{"compound": "NiRu", "space_group": "P4/mmm, no. 123", "system": "keeping the NiCu lattice", "method": "PET-OMat-S (machine-learned potential)", "remark": "without LO-TO splitting", "highest zone-center phonon [cm⁻¹]": 301}
{"compound": "BaZrO2Cl2", "space_group": "P4mm", "system": "at 16 GPa", "method": "revPBE", "theoretical smallest direct gap [eV]": 2.367}
{"compound": "yttrium orthotantalate (YTaO₄)", "space_group": "P4̄m2, no. 115", "method": "PBE", "density [g/cm³]": 7.940, "lattice constant a [Å]": 3.584, "lattice constant c [Å]": 5.434, "experiment": "YTaO4 (phase not stated): density 7.5 g/cm³ (Nb-activated phosphor)"}
{"compound": "beta-tritin tetranitride", "space_group": "P6₃/m, no. 176", "system": "initially P63/m", "method": "LAK", "theoretical band gap [eV]": 0.85, "experiment": "Sn3N4 (Fd-3m): band gap 1.6 eV (powder, soft X-ray absorption and emission spectroscopy)"}
{"compound": "MoSSe", "system": "sheet, +0.5% uniaxial strain in its plane, at right angles to a shortest lattice vector", "method": "PBEsol", "mean distance to the nearest neighbour [Å]": 2.435, "height between the outermost atoms [Å]": 3.220, "shortest distance from S to its first shell of neighbours [Å]": 2.397, "longest distance from S to its first shell of neighbours [Å]": 2.401, "transverse strain in the plane [%]": -0.108}
{"compound": "rock-salt tin monoarsenide", "space_group": "Fm3̄m, no. 225", "method": "LDA", "density of states within about 0.2 eV of the Fermi level [states/eV per atom]": 0.319, "mean Fermi velocity [10⁵ m/s]": 14.85, "Drude plasma energy (mean over directions) [eV]": 8.925, "resistivity times mean free path, ρλ (mean over directions) [10⁻¹⁶ Ω m²]": 9.234}
{"compound": "indium monobismuthide (InBi)", "space_group": "P4/nmm, no. 129", "method": "PBE+D3(BJ)", "density of states within about 0.2 eV of the Fermi level [states/eV per atom]": 0.264, "mean Fermi velocity [10⁵ m/s]": 6.754, "Drude plasma energy (mean over directions) [eV]": 4.024, "Drude plasma energy (in the basal plane) [eV]": 4.340, "resistivity times mean free path, ρλ (mean over directions) [10⁻¹⁶ Ω m²]": 29.05, "resistivity times mean free path, ρλ (in the basal plane) [10⁻¹⁶ Ω m²]": 25.75}
{"compound": "ilmenite-type MnNiO₃", "method": "PBEsol+U", "largest spin moment on one atom [μB]": 2.919, "experiment": "ordered moment 2.2 μB (for Mn, neutron diffraction)"}
{"compound": "ordered Mg₀.₁₂₅Zn₀.₈₇₅O", "space_group": "P3m1, no. 156", "system": "-1% equibiaxial strain in (0001)", "method": "PBEsol", "lattice constant a [Å]": 3.212, "lattice constant c [Å]": 21.03, "density [g/cm³]": 5.391, "mean distance to the nearest neighbour [Å]": 1.966, "shortest distance from Mg to its first shell of neighbours [Å]": 1.952, "longest distance from Mg to its first shell of neighbours [Å]": 1.976}
{"compound": "NbTi₂W₃N₆", "space_group": "P3m1, no. 156", "system": "pressure: 10 GPa", "method": "r²SCAN", "theoretical band gap [eV]": 0.00}
{"compound": "ordered Sn₀.₃₇₅Ge₀.₆₂₅", "space_group": "Cm, no. 8", "method": "PBE", "lattice constant a [Å]": 16.00, "lattice constant b [Å]": 4.302, "lattice constant c [Å]": 7.449, "density [g/cm³]": 5.258, "mean distance to the nearest neighbour [Å]": 2.571, "β of the conventional cell [°]": 117.6}
{"compound": "NaLiNi₂O₃", "space_group": "P2₁2₁2₁, no. 19", "method": "PBE+U", "volume [Å³ per atom]": 11.5}
{"compound": "molybdenum (Mo)", "method": "PET-OMAD-S (machine-learned potential)", "longitudinal speed of sound in a polycrystal [km/s]": 6.060, "transverse speed of sound in a polycrystal [km/s]": 2.981, "elastic Debye temperature [K]": 401.1, "experiment": "longitudinal speed of sound 6250 m/s (bcc), transverse speed of sound 3.35 km/s (polycrystal, 295 K), Debye temperature 375 K (calorimetric, fit at T near theta/2)"}
{"compound": "InAgHf₂O₆", "space_group": "I4̄2m, no. 121", "method": "PBE", "electron effective mass [electron masses]": 0.29}
{"compound": "zinc-blende GaSb", "space_group": "F-43m", "system": "-1% biaxial strain in the (001) plane", "method": "PBEsol", "density [g/cm³]": 5.633, "mean distance to the nearest neighbour [Å]": 2.637, "shortest distance from Sb to its first shell of neighbours [Å]": 2.637, "longest distance from Sb to its first shell of neighbours [Å]": 2.637, "strain normal to the (001) plane [%]": 0.918, "experiment": "unstrained GaSb (zincblende, F-43m): density 5.62 g/cm³"}
{"compound": "ScSbTe₃", "system": "2D slab", "method": "HSE06", "theoretical band gap [eV]": 0.80}
{"compound": "Hf₂ZrV", "space_group": "Imm2, no. 44", "method": "PBE", "lattice constant a [Å]": 3.381, "lattice constant b [Å]": 9.843, "lattice constant c [Å]": 4.939, "density [g/cm³]": 10.09, "mean distance to the nearest neighbour [Å]": 2.808, "shortest distance from Hf to its first shell of neighbours [Å]": 2.790}
{"compound": "ScGe2SbTe5", "space_group": "P3m1", "system": "-2% biaxial strain in the (0001) plane", "method": "LDA", "volume [Å³ per atom]": 26.9}
{"compound": "BaAl₂HfO₆", "space_group": "I4̄2m, no. 121", "method": "PBE", "theoretical smallest direct gap [eV]": 3.467}
{"compound": "ordered In₀.₅Ga₀.₅Se", "space_group": "R3m, no. 160", "method": "PBE+D3(BJ)", "bulk modulus [GPa]": 29}
{"compound": "VPtSe4", "space_group": "C2/m", "system": "-0.8% biaxial strain in the (100) plane", "method": "RPBE", "magnetic moment [μB per atom]": 0.20}
{"compound": "artroeite (H₂PbAlO₂F₃)", "system": "-1.2% equibiaxial strain in (001)", "method": "PBE", "lattice constant a [Å]": 4.987, "lattice constant b [Å]": 6.396, "lattice constant c [Å]": 6.985, "density [g/cm³]": 5.280, "mean distance to the nearest neighbour [Å]": 1.481, "shortest distance from O to its first shell of neighbours [Å]": 0.983, "experiment": "H2PbAlO2F3 (P-1): a = 6.27, b = 6.821, c = 5.057 Å (X-ray diffraction, on the paper's own axes); unstrained H2PbAlO2F3 (artroeite, P-1): density 5.36 g/cm³ (single crystal, specific gravity)"}
{"compound": "ordered Sn₀.₁Si₀.₄Ge₀.₅", "space_group": "I4̄, no. 82", "method": "GLLB-SC", "hole mass (harmonic mean over directions) [m_e]": 0.143}
{"compound": "B1 silver monochloride", "system": "-0.75% strain applied along the [110] axis", "method": "PBEsol+D3", "volume [Å³ per atom]": 19.6, "experiment": "unstrained AgCl (Fm-3m): volume 21.33 Å³/atom (diffraction)"}